Q: What does BEEF-vdW give for 3R-NbSe2 (R3m, No. 160) (-1% equibiaxial strain in (0001)) (remark: without LO-TO splitting)?
A: The highest zone-center phonon is 280 cm⁻¹.

Task: estimate the GGA-PBEsol result for tetragonal intermetallic RhLi2Ga (P4/mmm, No. 123) (remark: without LO-TO splitting).
Answer: highest zone-center phonon 465 cm⁻¹

Task: estimate the GGA-PBEsol result for orthorhombic lithium gallium fluoride (LiGaF4) (Cmmm, No. 65) (remark: without LO-TO splitting).
Answer: highest zone-center phonon 550 cm⁻¹

Q: What does r2SCAN+rVV10 give for trigonal InSiTe3 (P-31m, No. 162) (remark: without LO-TO splitting)?
A: The highest zone-center phonon is 488 cm⁻¹.

Q: What does r²SCAN give for tetragonal intermetallic Sn2CuIn (P4/mmm, No. 123) (remark: without LO-TO splitting)?
A: The highest zone-center phonon is 135 cm⁻¹.

Task: estimate the GGA-PBEsol result for BeMgZn2S4 (P-42m) (-1% biaxial strain in the (100) plane) (remark: without LO-TO splitting).
Answer: highest zone-center phonon 508 cm⁻¹

Q: What does HISS give for rhombohedral intermetallic Hf2Ti3Ir (R-3m, No. 166) (remark: without LO-TO splitting)?
A: The highest zone-center phonon is 379 cm⁻¹.

Task: estimate the rVV10 result for rhombohedral indium lead telluride (InPbTe) (R-3m, No. 166) (keeping the InGeTe lattice) (remark: without LO-TO splitting).
Answer: highest zone-center phonon 196 cm⁻¹

Task: estimate the r²SCAN result for InAl3B2Sb6 (P3m1) (remark: without LO-TO splitting).
Answer: highest zone-center phonon 543 cm⁻¹

Q: What does LDA give for WC-type RuB (remark: without LO-TO splitting)?
A: The highest zone-center phonon is 573 cm⁻¹.

Q: What does PET-OMat-S (machine-learned potential) give for PbMg4S3Se2 (C2/m) (remark: without LO-TO splitting)?
A: The highest zone-center phonon is 289 cm⁻¹.

Q: What does r²SCAN give for hexagonal Tl3AsO4 (P63, No. 173) (remark: without LO-TO splitting)?
A: The highest zone-center phonon is 797 cm⁻¹.

Q: What does PET-MAD-S 1.6 (machine-learned potential) give for cubic MgCs2GeCl6 (Fm-3m, No. 225) (keeping the Cs2CdGeCl6 lattice) (remark: without LO-TO splitting)?
A: The highest zone-center phonon is 258 cm⁻¹.

Q: What does MACE-MPA-0 (machine-learned potential) give for cubic intermetallic PtMn (Pm-3m, No. 221) (remark: not the ground state; without LO-TO splitting)?
A: The highest zone-center phonon is 187 cm⁻¹.

Task: estimate the PET-MAD-S 1.6 (machine-learned potential) result for tetragonal HfO2 (shear strain of +3.6% between the [001] and [110] directions) (remark: without LO-TO splitting).
Answer: highest zone-center phonon 687 cm⁻¹
When unstrained HfO2 (P21/c) is measured, the highest zone-centre phonon is 773 cm⁻¹ (Raman scattering).

Task: estimate the r²SCAN result for ZrTa7 (P4/mmm) (remark: without LO-TO splitting).
Answer: highest zone-center phonon 186 cm⁻¹

Q: What does PET-OMat-S (machine-learned potential) give for tetragonal intermetallic SrZrAu2 (P4/mmm, No. 123) (remark: without LO-TO splitting)?
A: The highest zone-center phonon is 148 cm⁻¹.

Q: What does SevenNet-0 (machine-learned potential) give for Cu2Al2SO3 (Cm) (remark: without LO-TO splitting)?
A: The highest zone-center phonon is 584 cm⁻¹.

Task: estimate the r²SCAN result for tetragonal lithium silver iodide (LiAg3I4) (I-42m, No. 121) (+2% equibiaxial strain in (001)) (remark: without LO-TO splitting).
Answer: highest zone-center phonon 266 cm⁻¹

Q: What does GGA-PBEsol give for monoclinic Pb2SSe (C2/m, No. 12) (-1% equibiaxial strain in (001)) (remark: without LO-TO splitting)?
A: The highest zone-center phonon is 208 cm⁻¹.

Q: What does GGA-PBEsol give for cubic magnesium titanium oxide (MgTi2O4) (Fd-3m, No. 227) (+3% (110) biaxial strain, out-of-plane dimension fixed) (remark: without LO-TO splitting)?
A: The highest zone-center phonon is 594 cm⁻¹.

Task: estimate the PET-OMat-S+D3(BJ) (machine-learned potential) result for rhombohedral Al2In3As3Sb2 (R3m, No. 160) (remark: without LO-TO splitting).
Answer: highest zone-center phonon 356 cm⁻¹

Q: What does SevenNet-0 (machine-learned potential) give for rhombohedral sodium bismuth zirconium oxide (NaBiZr2O6) (R3, No. 146) (remark: without LO-TO splitting)?
A: The highest zone-center phonon is 733 cm⁻¹.

Task: estimate the PET-OMat-S (machine-learned potential) result for rhombohedral Al2In3P3As2 (R3m, No. 160) (under 1.5 GPa pressure) (remark: without LO-TO splitting).
Answer: highest zone-center phonon 433 cm⁻¹

Task: estimate the r²SCAN result for AgAlSe2 (R-3m) (on the lattice of AgAlS2) (remark: without LO-TO splitting).
Answer: highest zone-center phonon 445 cm⁻¹

Task: estimate the GGA-PBEsol result for CaPtAl2 (R3m) (remark: without LO-TO splitting).
Answer: highest zone-center phonon 356 cm⁻¹

Task: estimate the HSE result for orthorhombic intermetallic Zr2AuZn (Pmmm, No. 47) (remark: without LO-TO splitting).
Answer: highest zone-center phonon 211 cm⁻¹

Q: What does GGA-PBEsol give for rhombohedral titanium vanadium carbide (TiV2C2) (R-3m, No. 166) (remark: without LO-TO splitting)?
A: The highest zone-center phonon is 678 cm⁻¹.

Task: estimate the PET-MAD-S 1.6 (machine-learned potential) result for RbRaF6 (Pm-3) (-2% uniaxial strain along [001]) (remark: doubtful: the cells may differ in a second way, such as a distortion that only some of them made, so their differences needn't come from the stated change; without LO-TO splitting).
Answer: highest zone-center phonon 269 cm⁻¹

Q: What does PET-OMAD-S (machine-learned potential) give for orthorhombic cesium gold cadmium selenide (CsAuCdSe2) (Cmme, No. 67) (remark: without LO-TO splitting)?
A: The highest zone-center phonon is 231 cm⁻¹.

Task: estimate the r²SCAN result for monoclinic barium strontium calcium sulfide (Ba3SrCa2S6) (Cm, No. 8) (remark: without LO-TO splitting).
Answer: highest zone-center phonon 279 cm⁻¹

Task: estimate the PBEsol+D3 result for zinc-blende BN (under uniaxial strain of +2.4% in the [001] direction) (remark: without LO-TO splitting).
Answer: highest zone-center phonon 1074 cm⁻¹
When unstrained BN (F-43m) is measured, the highest zone-centre phonon is 1054 cm⁻¹.